Simulation summary

PBE predicts that orthorhombic Ge2CO6 (C222) (remark: without LO-TO splitting) has a highest phonon wavenumber at q = 0 (without LO–TO splitting) of 1115 1/cm.

rigid-ion Morse (force field) gives zincite (ZnO) (remark: without LO-TO splitting) a highest phonon wavenumber at q = 0 (without LO–TO splitting) of 658 1/cm. Experiment gives it a highest zone-centre phonon of 552 cm⁻¹ (the silent B1 mode, at 10 K, by inelastic neutron scattering, on a single crystal).

SevenNet-l3i5 (machine-learned potential) predicts that Zn2GaIn3O8 (Cm) (remark: without LO-TO splitting) has a highest phonon wavenumber at q = 0 (without LO–TO splitting) of 660 1/cm.

MACE-MPA-0 (machine-learned potential) predicts that tetragonal Y6ZnInC2 (P4/mmm) (remark: without LO-TO splitting) has a highest phonon wavenumber at q = 0 (without LO–TO splitting) of 442 1/cm.

SevenNet-l3i5 (machine-learned potential) gives hexagonal LiNa2CuSe2 (P-6m2) (-1% biaxial strain in the (0001) plane) (remark: without LO-TO splitting) a highest phonon wavenumber at q = 0 (without LO–TO splitting) of 440 1/cm.

PET-OMAD-S (machine-learned potential) gives Ge3C (P21/m) (remark: without LO-TO splitting) a highest phonon wavenumber at q = 0 (without LO–TO splitting) of 675 1/cm.

PBE gives w-BAs (remark: without LO-TO splitting) a highest phonon wavenumber at q = 0 (without LO–TO splitting) of 683 1/cm. In experiments on BAs (zinc blende, F-43m), the highest zone-centre phonon is 697.7 cm⁻¹ (single crystal, Raman spectroscopy).

CHGNet 0.3.0 (machine-learned potential) predicts that SnGeSTe (R3m) (-3.6% biaxial strain in the (0001) plane, other dimensions held) (remark: without LO-TO splitting) has a highest phonon wavenumber at q = 0 (without LO–TO splitting) of 155 1/cm.